DFT results

At the DFT-PBE level, NiIrNb<sub>2</sub>Si<sub>2</sub> [#166] shows a density of states within about 0.2 eV of the Fermi level of 0.422 states/eV per atom.
According to PBE0, alpha-CsCl has a theoretical band gap of 7.08 eV. Experiment gives it a band gap of 8.3 eV.
At the DFT-PBEsol level, Mg [Fm-3m] shows a volume of 22.6 Å³ per atom. When Mg (P63/mmc) is measured, the volume is 23.79 Å³/atom (diffraction).
According to CHGNet 0.3.0+D3(BJ) (machine-learned potential), Al<sub>2</sub>In<sub>2</sub>YN<sub>5</sub> [#8] has a volume of 13.8 Å³ per atom.
At the DFT-PBEsol level, Ni<sub>4</sub>Co<sub>2</sub>FeMn [#25] (+2% uniaxial strain along [100], other dimensions held) shows a magnetic moment of 1.44 μB per atom.
According to DFT-PBEsol, Pt<sub>3</sub>ScB [#221] (remark: doubtful: the average over energy may be far from the value at the Fermi level itself, and can even change the other way) has a density of states within about 0.2 eV of the Fermi level of 0.641 states/eV per atom.
According to PET-OMat-S (machine-learned potential), Ge<sub>8</sub>Si<sub>7</sub>C [#8] (-2.4% uniaxial strain along [001], other dimensions held) has an energy relative to the unstrained cell of 6.010 meV/atom and a uniaxial stress, positive in tension of -3.940 GPa.
At the DFT-PBEsol level, Cu<sub>4</sub>Ag<sub>2</sub>PtNi [#123] (-1.2% biaxial strain in the (001) plane) shows a strain normal to the (001) plane of 1.916 %.
According to DFT-PBE, cubic TiBaO<sub>3</sub> [#221] (+1.5% uniaxial strain along [001]) has a theoretical band gap of 1.60 eV. In the lab, unstrained TiBaO3 (Pm-3m) shows a band gap of 3.41 eV (thermal gap from high-temperature equilibrium conductivity (above 600 C), conductivity minimum vs PO2).
At the DFT-PBEsol level, WSrBa<sub>2</sub>O<sub>6</sub> [#148] shows a lowest optical phonon at the zone centre (negative if imaginary) of 36.07 cm⁻¹, a mean electronic relative permittivity of 4.510, a long-wavelength refractive index (mean over directions) of 2.124 and a birefringence (extraordinary less ordinary index) of -0.011.
At the DFT-PBE level, Cd2Zn3Se2Te3 [R3m] shows a lowest optical phonon at the zone centre (negative if imaginary) of 25.49 cm⁻¹.
At the DFT-PBEsol level, ilmenite TiCdO<sub>3</sub> shows a static dielectric constant of 21.6. Measurements on it find a static permittivity of 27 (powder, in the basal plane, infrared reflectance).